Simulation summary

optB86b-vdW gives the Pd-Cd-Ga compound Pd$_{6}$CdGa (P-6m2, #187) a formation energy from the elements of -0.32 eV per atom.

r²SCAN predicts that LaZn4 (Cmcm) has a formation energy from the elements of -0.37 eV per atom. As measured, it has a formation enthalpy of -162 kJ/mol (give or take 0.031, at 298 K, by solution calorimetry in tin).

r²SCAN+SOC predicts that Ca3TaNb3N8 (R-3m) (remark: doubtful: it includes the strain energy of another functional's geometry) has a formation energy from the elements of -1.33 eV per atom.

PET-OMat-S (machine-learned potential) predicts that the Hf-Pd-Zn compound HfPd$_{6}$Zn$_{5}$ (Cmmm, #65) has a formation energy from the elements of -0.60 eV per atom.

AM05 predicts that Mg$_{4}$Ti$_{2}$SiGeN$_{8}$ (Pm, #6) (remark: doubtful: it includes the strain energy of another functional's geometry) has a formation energy from the elements of -1.16 eV per atom.

r²SCAN+D3(BJ) predicts that ordered W$_{0.4}$Mo$_{0.6}$Se$_{2}$ (Cm, #8) has a formation energy from the elements of -0.70 eV per atom.

BEEF-vdW predicts that HfS (hafnium sulfide) (I4$_{1}$md, #109) (remark: doubtful: it includes the strain energy of another functional's geometry) has a formation energy from the elements of -1.48 eV per atom.

GGA-PBEsol predicts that ordered ScAs$_{0.5}$Sb$_{0.5}$ (P4/mmm, #123) has a formation energy from the elements of -1.14 eV per atom.

r²SCAN gives Y$_{6}$CoNiTe$_{2}$ (yttrium cobalt nickel telluride) (Pm, #6) a formation energy from the elements of -0.73 eV per atom.

r²SCAN predicts that YScIr$_{6}$B (yttrium scandium iridium boride) (F-43m, #216) has a formation energy from the elements of -0.75 eV per atom.

GGA-PBEsol gives the Ag-Cu compound Ag$_{4}$Cu (Pmmm, #47) a formation energy from the elements of 0.06 eV per atom.

HSE predicts that ScTe$_{4}$ (scandium telluride) (P4/mcc, #124) (remark: doubtful: it includes the strain energy of another functional's geometry) has a formation energy from the elements of -0.66 eV per atom.

PET-OMat-S (machine-learned potential) predicts that CaRhSb$_{2}$ (calcium rhodium antimonide) (P4/nmm, #129) has a formation energy from the elements of -0.66 eV per atom.

HSE predicts that Au$_{2}$Cu$_{8}$Ge (gold copper germanide) (C2/m, #12) (remark: doubtful: it includes the strain energy of another functional's geometry) has a formation energy from the elements of 0.02 eV per atom.

rVV10 gives Hf3V2S10 (C2/m) a formation energy from the elements of -1.37 eV per atom.

HSE gives Ba$_{3}$Cu$_{2}$Si$_{4}$ (barium copper silicide) (C2/m, #12) (remark: doubtful: it includes the strain energy of another functional's geometry) a formation energy from the elements of -0.37 eV per atom.